First-principles data

compound, space group, system, theory, result, expt.
TaBa2P3, Cmcm, -, r2SCAN, D_calc 5.56 g/cc; energy relative to competing phases 15 meV per atom; E_coh 4.85 eV per atom, -
Cu7O8, C2/m, (100)-oriented surface, r2SCAN+U+rVV10, WF 6.54 eV, -
MoIn15O24, C2, -, HSE06, calculated energy band gap 0.00 eV, -
NaB3CN2, Cmcm, beryllium substitutional on boron (Be_B), "r2SCAN, against HSE06's band edges", "acceptor ionisation energy (E_A − E_V) 0.43 eV; trap depth of the deepest defect level, relative to the nearest band edge 0.43 eV", -
GaTh2GeTe2, Immm, -, r2SCAN, formation enthalpy -1.06 eV per atom, -
CH, P-3m1, (0001)-oriented surface, r2SCAN, valence band maximum below the vacuum level 4.82 eV, -
Cr2Ge3O12, I-4, -, r2SCAN+rVV10, formation enthalpy -1.69 eV per atom, -
CuBeGa2Si3BN8, Pc, -, HSE06, formation enthalpy -0.85 eV per atom, -
SnPtGe, P2_1/c, -, r2SCAN, total magnetic moment per atom 0.00 μB per atom, -
GaZn4SbSe8, P-4, -, r2SCAN+rVV10, average volume per atom 24.1 Å^3/atom, -
Bi12SiO20 (bismuth silicon oxide), I23, -, r2SCAN, average volume per atom 15.8 Å^3/atom, volume = 15.63 Å³/atom (diffraction)
Pt2RhMg2, I4/mmm, -, PBEsol, total magnetic moment per atom 0.00 μB per atom, -
AlWOs2, Fm-3m, (331)-oriented surface, r2SCAN+rVV10, surface energy σ 2.80 J m⁻², -
beta-krypton difluoride, P4_2/mnm, -, HSE06, calculated minimum vertical gap between the valence and conduction bands 5.04 eV, -
CoNi16Si7O32, P-43m, -, r2SCAN+U, average volume per atom 9.4 Å^3/atom, -
BiGaO3, Cmc21, -, DD-RSH-CAM with spin-orbit coupling, calculated energy band gap 4.43 eV, -